Simulation summary

r2SCAN+D3(BJ) run on gold(III) oxide in Fdd2, neutral Vac_O (3-fold site), 30-atom simulation cell finished: calculated widest gap near the Fermi level = 0.650 eV, calculated gap between filled and empty levels = 0.650 eV
DFT (LDA) run on HgTiN2 in P3m1, O substituting for N (4-fold site), 1 in 18 finished: calculated widest gap near the Fermi level = 0.924 eV, calculated gap between filled and empty levels = 0.000 eV
DFT (LDA) run on hexagonal Mg3BN3, substitutional zinc on the boron site, 1 in 8 finished: calculated widest gap near the Fermi level = 1.336 eV, calculated gap between filled and empty levels = 0.000 eV
DFT-r2SCAN run on β-yttrium disilicate finished: calculated widest gap near the Fermi level = 5.380 eV, calculated gap between filled and empty levels = 5.380 eV
HSE06@PBE run on bismuth sulfoiodide in Pnma finished: calculated widest gap near the Fermi level = 2.620 eV, calculated gap between filled and empty levels = 2.620 eV [expt.: optical gap 1.58 eV (light polarised E perpendicular to c)]
HSE03 run on CuPt-ordered In0.5Al0.5P in R3m, Si_Al, substitution level 1/7 (remark: doubtful: the k-mesh, or the interpolation on it, may be too coarse) finished: calculated widest gap near the Fermi level = 1.696 eV, net spin moment of the cell = 0.000 μB, largest spin moment on one atom = 0.000 μB [expt.: In0.5Al0.5P (zincblende random alloy, F-43m): smallest direct gap 2.6 eV (film, low-temperature optical absorption)]
DFT-PBEsol run on hafnium oxide in P42/nmc, Sn_Hf, substitution level 1/8 finished: calculated widest gap near the Fermi level = 4.130 eV, calculated gap between filled and empty levels = 4.130 eV [expt.: undoped HfO2 (monoclinic, P21/c): band gap 5.7 eV]
HSE06@PBE run on BrGaS in Pmmn, Te_Br, substitution level 1/8 (remark: doubtful) finished: calculated widest gap near the Fermi level = 1.083 eV
DFT (LDA) run on ordered Cd0.5Zn0.5S0.2Te0.8 in P1, neutral Vac_Cd (site 4 of 5), 40-atom simulation cell finished: calculated widest gap near the Fermi level = 0.268 eV, calculated gap between filled and empty levels = 0.000 eV
DFT-PBE run on cubic perovskite CaSnO3 in Pm-3m finished: calculated widest gap near the Fermi level = 1.395 eV, calculated gap between filled and empty levels = 1.395 eV [expt.: CaSnO3 (Pnma): band gap 4.6 eV (powder, diffuse reflectance)]
DFT-PBEsol run on K2NbO6Sb in Pmm2, neutral Vac_Sb, 40-atom simulation cell (remark: doubtful) finished: calculated widest gap near the Fermi level = 1.502 eV
PBEsol+D3(BJ) run on ordered In0.5Ga0.375Al0.125N in P3m1, neutral Vac_N (site 4 of 8), 48-atom simulation cell finished: calculated widest gap near the Fermi level = 0.436 eV, calculated gap between filled and empty levels = 0.000 eV
HSE06@PBE run on ordered In0.25Ga0.75Se0.75S0.25 in P3m1 finished: calculated widest gap near the Fermi level = 1.401 eV, calculated gap between filled and empty levels = 1.401 eV
DFT-PBEsol run on orthorhombic magnesium silicon nitride, B_Si, doped with 12.5% boron finished: calculated widest gap near the Fermi level = 3.759 eV, calculated gap between filled and empty levels = 0.000 eV [expt.: undoped MgSiN2 (wurtzite-type superstructure, orthorhombic, Pna21): band gap 5.6 eV (powder, X-ray absorption and emission spectroscopy)]
DFT-PBEsol run on α-Si3N4 in P31c, S substituting for N (site 4 of 4), 1 in 16 (remark: doubtful: the moment doesn't fit the electron count, so bands are partly filled on this k-mesh) finished: calculated widest gap near the Fermi level = 3.877 eV, calculated gap between filled and empty levels = 0.000 eV [expt.: undoped Si3N4 (P31c): optical gap 5.6 eV (powder, diffuse reflectance edge)]
DFT-PBEsol run on InN3ScY in Imm2 finished: calculated widest gap near the Fermi level = 1.107 eV, calculated gap between filled and empty levels = 1.107 eV
DFT-PBEsol run on cubic perovskite CsCdF3 in Pm-3m, Al substituting for Cd, 25% Al finished: calculated widest gap near the Fermi level = 2.877 eV, calculated gap between filled and empty levels = 0.000 eV
DFT (LDA) run on zirconia in P42/nmc finished: calculated widest gap near the Fermi level = 3.903 eV, calculated gap between filled and empty levels = 3.903 eV [expt.: band gap 5.8 eV (tetragonal)]
HSE06@PBE run on orthorhombic magnesium germanium nitride, C_N (site 1 of 2), substitution level 1/16 finished: calculated widest gap near the Fermi level = 1.841 eV, calculated gap between filled and empty levels = 1.747 eV, net spin moment of the cell = 1 μB, largest spin moment on one atom = 0.212 μB [expt.: MgGeN2 (Pna21): band gap 4.28 eV (film, optical transmittance)]
DFT-HSE06 run on bütschliite C2CaK2O6 finished: calculated widest gap near the Fermi level = 6.358 eV, calculated gap between filled and empty levels = 6.358 eV
r2SCAN+D3(BJ)-ATM run on N2SeTh2 in I4/mmm, neutral Vac_N, 25-atom simulation cell finished: calculated widest gap near the Fermi level = 1.501 eV, calculated gap between filled and empty levels = 0.000 eV
PBE0 run on ordered PbS0.8Se0.2 in C2/m, neutral S_i, 30-atom simulation cell finished: calculated widest gap near the Fermi level = 1.454 eV, calculated gap between filled and empty levels = 1.454 eV
HSE06@PBE run on ClO3Rb in R3m finished: calculated widest gap near the Fermi level = 7.054 eV, calculated gap between filled and empty levels = 7.054 eV
DFT (LDA) run on Hg2SiO4 in Fddd finished: calculated widest gap near the Fermi level = 1.190 eV, calculated gap between filled and empty levels = 1.190 eV